First-principles data

HSE06@PBE predicts that zinc oxide has a theoretical band gap Eg of 2.5 eV. Experimentally, ZnO (P63mc) has a band gap of 3.3 eV (298 K).

DFT-PBEsol gives the (100) surface plane of stishovite (silica) (space group P42/mnm, No. 136) (14.7 Å thick film) a theoretical band gap Eg of 4.7 eV. Measurements on bulk SiO2 (P42/mnm) find an optical gap of 8.75 eV (single crystal, 290 K, optical absorption threshold).

DFT-PBEsol gives the (10-10) surface of C14 Laves phase NbFe2 (space group P63/mmc) (4.1 Å film) a theoretical band gap Eg of 0.0 eV.

HSE06@PBE gives the (11-20) surface plane of GaBNP (space group R3m, No. 160) (9.6 Å thick film) a theoretical band gap Eg of 1.8 eV.